Computed values

r²SCAN gives Cr$_{3}$As (Pm$\bar{3}$n, no. 223) a shear modulus of 79 GPa and an elastic modulus (E) of 153 GPa. r²SCAN+rVV10 predicts that ZrVTe4 (P-1) has a crystal density of 6.37 g/cc, a ΔE vs. competing phases of 54 meV atom⁻¹, an E$_{coh}$ per atom of 4.24 eV/atom and a density of states at the Fermi level of 0.33 per eV per atom. r²SCAN predicts that Ag$_{7}$Ti (Fm$\bar{3}$m, no. 225) has a shear modulus of 32 GPa and an elastic modulus (E) of 86 GPa. r²SCAN+rVV10 predicts that NbFe$_{2}$Sb (P$\bar{4}$m2, no. 115) (remark: the magnetic order is undecided) has a net magnetic moment μ of 0.66 Bohr magnetons per atom. r²SCAN+rVV10 gives HfScNSe$_{2}$ (R$\bar{3}$m, no. 166) (no spin) a crystal density of 6.91 g/cc and an E$_{coh}$ per atom of 6.13 eV/atom. r²SCAN+rVV10 predicts that SnFe$_{4}$Se$_{3}$S$_{2}$ (P1, no. 1) has an average volume per atom of 21.9 Å3/atom. r²SCAN+rVV10 gives Sc$_{2}$Te$_{2}$Se (C2/c, no. 15) a crystal density of 5.07 g/cc, a ΔE vs. competing phases of 9 meV atom⁻¹ and an E$_{coh}$ per atom of 4.84 eV/atom. r²SCAN gives Ru$_{3}$O$_{8}$ (P2$_{1}$/c, no. 14) a crystal density of 6.06 g/cc, a ΔE vs. competing phases of 51 meV atom⁻¹, an E$_{coh}$ per atom of 4.72 eV/atom and a density of states at the Fermi level of 0.25 per eV per atom. r²SCAN+rVV10 gives Zn$_{2}$RuRe$_{2}$P$_{3}$ (P2$_{1}$/m, no. 11) a calculated band gap of 0.00 eV. r²SCAN+rVV10 gives Cr$_{3}$LaAs$_{3}$ (Pnma, no. 62) a crystal density of 6.29 g/cc, a ΔE vs. competing phases of 170 meV atom⁻¹, an E$_{coh}$ per atom of 4.11 eV/atom and a density of states at the Fermi level of 0.32 per eV per atom. r²SCAN gives CaCrC (P63/mmc) (remark: the magnetic order is undecided) a net magnetic moment μ of 0.00 Bohr magnetons per atom. r²SCAN+rVV10 predicts that InBi$_{2}$O$_{2}$SeSCl (I4mm, no. 107) has a formation enthalpy of -1.11 eV/atom. r²SCAN+DMFT at 300 K with a fixed double counting, paramagnetic predicts that Ti$_{2}$BaTe$_{4}$ (C2/m, no. 12) (double counting: fixed, bands: r2scan, kelvin: 300) has a DMFT-calculated electronic gap of the paramagnet of 0.0 eV, a DMFT long-time local moment along one axis in the paramagnetic state, maximum over sites of 0.61 Bohr magnetons and a max. local √⟨m_z²⟩ (DMFT) of 1.63 Bohr magnetons. r²SCAN gives Pb$_{4}$Pd$_{5}$CoSe$_{4}$ (P2/m, no. 10) a formation enthalpy of -0.41 eV/atom. r²SCAN predicts that the (105) surface of Sm2CrNiSi4 (Pmmn) has a surface formation energy of 1.43 J/m². HSE06 gives MoYO$_{3}$ (Pnma, no. 62) a calculated direct gap E$_{g}$^dir of 2.67 eV and a calculated fundamental gap including spin–orbit effects of 2.67 eV. r²SCAN predicts that AuPtAgO$_{2}$ (P2/m, no. 10) has a formation enthalpy of -0.37 eV/atom. HSE06 predicts that Mg$_{2}$AsN$_{3}$ (Cmc2$_{1}$, no. 36) has a formation enthalpy of -0.54 eV/atom. r²SCAN gives NbYF$_{6}$ (P$\bar{1}$, no. 2) a crystal density of 4.13 g/cc, a ΔE vs. competing phases of 85 meV atom⁻¹ and an E$_{coh}$ per atom of 5.69 eV/atom. G₀W₀@HSE06 with spin-orbit coupling predicts that CdMgAs$_{8}$ (P$\bar{1}$, no. 2) (start: HSE06) has a class margin from G₀W₀ quasiparticle energies of 1.00 eV, an E$_{inv}$ (G0W0, negative for inverted bands) of 1.00 eV and a persistent inversion energy in the single-shot GW approximation of 1.00 eV. r²SCAN gives Mn$_{2}$NbTiGe$_{2}$ (P$\bar{6}$2m, no. 189) a calculated band gap of 0.00 eV. r²SCAN predicts that MoLaN$_{3}$(11$\bar{2}$0) (R3c, no. 161) has a surface formation energy of 1.22 J/m². HSE06 gives SnBiSbO$_{6}$ (P312, no. 149) a calculated band gap of 3.45 eV. As measured, SnBiSbO6 (cubic pyrochlore, Fd-3m) has a band gap of 2.83 eV (powder, UV-vis diffuse reflectance). r²SCAN gives Hf7Si (P21/m) a formation enthalpy of -0.22 eV/atom. r²SCAN+rVV10 predicts that InAlSe2S (Pnma) has an average volume per atom of 26.1 Å3/atom. r²SCAN gives Al$_{4}$LaSi$_{3}$ (P$\bar{1}$, no. 2) a formation enthalpy of -0.21 eV/atom. LAK predicts that CaLiP (P$\bar{6}$2m, no. 189) has a net magnetic moment μ of 0.00 Bohr magnetons per atom. r²SCAN+rVV10 predicts that In$_{2}$Tl$_{4}$Se$_{5}$(221) (P4$_{1}$32, no. 213) (remark: perhaps lowered by a distortion) has a surface formation energy of 0.22 J/m². r²SCAN predicts that BaCaSi (Pnma) has a bulk modulus of 33 GPa. r²SCAN gives Zn$_{4}$CdO$_{5}$ (P2$_{1}$, no. 4) a crystal density of 6.00 g/cc, a ΔE vs. competing phases of 19 meV atom⁻¹ and an E$_{coh}$ per atom of 3.66 eV/atom. r²SCAN+rVV10 gives BiSbCl$_{8}$(010) (P2, no. 3) a surface formation energy of 0.10 J/m². r²SCAN predicts that BiSnHg$_{2}$Cs$_{3}$(001) (P2$_{1}$/m, no. 11) has an ionisation energy of 3.03 eV.